Calculated properties

According to MACE-MPA-0 (machine-learned potential), MnFeCoNi (space group I-4m2, no. 119) (at a pressure of 12 GPa) has an average volume per atom of 10.6 Å³ per atom.

At the PBEsol level, CuMgSe2 (space group Cmc21) shows a theoretical density of 4.761 g/cm³, a mean nearest-neighbour (NN) spacing of 2.471 Å, a cell length a of 3.902 Å, a lattice constant b of 15.86 Å, a c-axis lattice parameter of 5.540 Å and a mean Cu-site bond distance (CN = 5) of 2.511 Å.

According to SevenNet-0 (machine-learned potential), tantalum(IV) oxide (TaO2) (space group P21/c, no. 14) has an average volume per atom of 11.9 Å³ per atom. Experimentally, TaO2 (I41/a) has a volume of 11.31 Å³/atom (diffraction).

At the GFN1-xTB (tight binding) level, zirconium triselenide (ZrSe3) (space group P21/m, no. 11) ([001] axis strained uniaxially by +1.6%) (remark: doubtful: it relaxed to a cell whose proportions differ from the given one's by over 8%) shows an E(ε) − E(0) of 0.723 meV atom⁻¹ and a uniaxial stress (tension positive) of 0.620 GPa.

At the r2SCAN level, HfZrSiO6 (space group P3m1, no. 156) (remark: doubtful) shows a directionally averaged hole effective mass (harmonic mean) of 1.418 m0.

At the PBEsol level, Cu4ZnHgGe2S2Se6 (space group Cm) (+3% biaxial strain in the (001) plane) shows an E(ε) − E(0) of 13.29 meV atom⁻¹ and a mean biaxial stress (tension positive) of 3.326 GPa.

At the PBEsol level, Ge5SnS5Se (space group P3m1, no. 156) (at a pressure of 3 GPa) shows a relative change in volume ΔV/V0 of -4.788 %.

According to LDA, Pb3Ge2Sn (space group I-4m2, no. 119) (biaxial ε∥ = -2.25%, (001) plane) has a DOS within ~0.2 eV of EF of 0.264 states/eV per atom.

At the MS2 level, a sheet of TaS2 shows a calculated energy gap of 0.00 eV.

At the r2SCAN+D3(BJ) level, CuInI4 (space group C2/m) shows a cell length a of 13.87 Å, a lattice constant b of 4.146 Å, a c-axis lattice parameter of 7.101 Å, a theoretical density of 5.666 g/cm³, a mean nearest-neighbour (NN) spacing of 2.867 Å and a lattice parameter β (conventional cell) of 99.99 deg.

According to r2SCAN+rVV10, C6Br4O6Ru2 (space group C2/m, no. 12) (shear strain of +3.6% between the [100] and [010] directions) (remark: doubtful) has a me* of 3.14 m0.

According to MACE-MPA-0 (machine-learned potential), Pb2Si3O8 (space group C2/m, no. 12) has a K0 of 66 GPa.